Calculated properties

[HSE12] SrLiSb (space group P4/nmm): volume = 27.7 Å³/atom; vs expt.: SrLiSb (Pnma): volume = 27.29 Å³/atom (diffraction)
[DFT-PBEsol] Bi4Sr8Rb4O19F (space group Fmmm) (remark: doubtful): largest spin moment on one atom = 0.019 μB
[DFT (r2SCAN)] D022 niobium trialuminide (space group I4/mmm), nickel replacing niobium, site fraction 1/9: lattice constant a = 3.836 Å, lattice constant c = 8.490 Å, mean distance from the doped site to its 12 nearest neighbours = 2.776 Å, change in volume per atom = -0.956 %
[MACE-MPA-0+D3(BJ) (machine-learned potential)] Cs2CeCl6 (space group P-3m1), (0001) surface, 18.0 Å film: surface energy = 0.16 J/m2